vdW-DF-C09 run on orthorhombic O2S in #19, at 8 GPa finished: atomic volume = 11.9 Å3/atom [expt.: O2S (Aea2) at ambient pressure: volume = 18.45 Å³/atom (143 K, diffraction)]
G0W0+BSE run on BaSrScNbO6 in Cm, +1% biaxial strain in the (001) plane, other dimensions held finished: lowest direct exciton binding energy = 0.549 eV, real part of the complex refractive index at 589 nm with excitonic effects = 2.229
mBEEF run on rhombohedral Ba2H3In3Sn3Sr in #146 finished: electron band mass = 0.03 m_0
AK13 run on monoclinic F6HfMg in #12 (remark: doubtful) finished: electron band mass = 8.09 m_0
optB86b-vdW run on tetragonal In3Ta in #139 finished: calculated bandgap = 0.00 eV
PET-OMAD-S (machine-learned potential) run on orthorhombic BIn4Sb5 in #44, (001)-plane biaxial strain: +1% finished: atomic volume = 30.8 Å3/atom
rVV10 run on orthorhombic AlAsInP in #25, (001)-plane biaxial strain: +2% finished: strain energy per atom = 5.475 meV atom⁻¹, mean in-plane stress σ∥ (positive = tensile) = 1.732 GPa
PBEsol run on orthorhombic Al6InP7 in #44 (remark: doubtful) finished: electron band mass = 0.34 m_0
HSE06 run on cubic MoSnZr6 in #200 finished: calculated bandgap = 0.00 eV
LDA run on tetragonal GeN2Na2 in #139 finished: lowest Γ-point phonon frequency excluding acoustic modes (imaginary reported as negative) = 98.48 1/cm
r2SCAN run on cubic PtSbZn in #216 finished: ΔEf = -0.46 eV/atom
SevenNet-0 (machine-learned potential) run on tetragonal MgPd2Zn in #123 (remark: doubtful: it relaxed to a cell whose proportions differ from the given one's by over 8%) finished: elastic stiffness coefficient c44 = 43.03 GPa, isotropic Poisson ratio (VRH) = 0.414, polycrystalline longitudinal sound velocity = 4.247 km/s, vt (polycrystal) = 1.628 km/s, θD from elastic constants = 221.2 K
PBEsol run on monoclinic Ba3S6SnSr2 in #5 finished: B0 = 48 GPa
MACE-MPA-0 (machine-learned potential) run on cubic CuTe4Zn3 in #215, under biaxial strain of +2% in the (110) plane, other dimensions fixed finished: strain energy per atom = 6.750 meV atom⁻¹, mean in-plane stress σ∥ (positive = tensile) = 1.798 GPa
PBEsol run on scheelite-type O4ScV, (110)-plane biaxial strain: -1% (remark: without LO-TO splitting) finished: highest optical phonon frequency at Γ = 832 1/cm [expt.: unstrained O4ScV (I41/a): highest zone-centre phonon = 826.1 cm⁻¹ (powder, Raman)]
HSE06 run on tetragonal GaIr2Zr in #123 finished: calculated bandgap = 0.00 eV
rSCAN run on SrInClBr2 in P21/m (remark: doubtful: it includes the strain energy of another functional's geometry) finished: ΔEf = -1.92 eV/atom
HSEsol run on tetragonal CuPd5Ti2 in #139, (001)-plane biaxial strain: -3.6% finished: electronic density of states near the Fermi level (within about 0.2 eV) = 0.272 states/eV per atom, DOS spin polarization near EF = 78.86 %, largest on-site spin moment = 0.568 Bohr magnetons, strain energy per atom = 32.43 meV atom⁻¹, mean in-plane stress σ∥ (positive = tensile) = -11.20 GPa
LDA run on trigonal S3SeTaW in #156 finished: electronic density of states near the Fermi level (within about 0.2 eV) = 0.440 states/eV per atom
TM run on Pt2Fe7 in P-31m finished: ΔEf = 0.01 eV/atom
LDA+SOC run on trigonal Be3S3SeZn in #156 finished: calculated minimum direct band gap = 3.163 eV
MACE-MPA-0 (machine-learned potential) run on LaC8 in P6/mmm finished: Hill shear modulus = 90.72 GPa, Young's modulus (Voigt–Reuss–Hill average) = 238.1 GPa, elastic stiffness coefficient c11 = 604.3 GPa, elastic stiffness coefficient c12 = 114.9 GPa, elastic stiffness coefficient c13 = 44.74 GPa, elastic stiffness coefficient c33 = 364.0 GPa
r2SCAN run on monoclinic Ga4PSb3 in #8, under biaxial strain of -2.4% in the (001) plane, other dimensions fixed finished: ⟨dNN⟩ = 2.478 Å, d_min(Ga–first shell) = 2.385 Å, longest center-to-vertex distance in the Ga coordination polyhedron = 2.644 Å
MACE-MPA-0 (machine-learned potential) run on monoclinic CCr2Ga in #12 finished: maximum zone-centre vibrational frequency of the computational cell = 604.6 1/cm
optB86b-vdW run on rhombohedral FeLaO3 finished: magnetic moment = 0.68 μB/atom [expt.: FeLaO3 (orthorhombic perovskite, Pnma): saturation moment per atom = 0.0088 μB (single crystal, in a saturating field, weak ferromagnetic moment of canted antiferromagnet)]
rVV10 run on ScAl4N5 in I-4m2, -2.25% uniaxial strain along [100] finished: atomic volume = 11.4 Å3/atom
vdW-DF2 run on tetragonal La6MnN2Zn in #139, (110)-plane biaxial strain: +2.4% finished: electronic density of states near the Fermi level (within about 0.2 eV) = 1.020 states/eV per atom, DOS spin polarization near EF = -7.95 %, largest on-site spin moment = 3.820 Bohr magnetons
r2SCAN run on rhombohedral Cd2Se3Te2Zn3 in #160, (11-20)-plane biaxial strain: +1% finished: lattice strain perpendicular to the (11-20) planes = -0.813 %
PET-OMAD-S (machine-learned potential) run on tetragonal NbNi2Si2 in #139 (remark: without LO-TO splitting) finished: highest optical phonon frequency at Γ = 540 1/cm
rigid-ion Morse (force field) run on tetragonal MgNiO2 in #141, under biaxial strain of +2% in the (001) plane, other dimensions fixed (remark: not the ground state) finished: lowest Γ-point phonon frequency excluding acoustic modes (imaginary reported as negative) = 171.4 1/cm
HSE06 run on Mg2Hg2SeTe3 in P-4m2 finished: lowest Γ-point phonon frequency excluding acoustic modes (imaginary reported as negative) = 24.90 1/cm
SevenNet-0 (machine-learned potential) run on Bi2GaO4F in C2/m (remark: without LO-TO splitting) finished: highest optical phonon frequency at Γ = 506 1/cm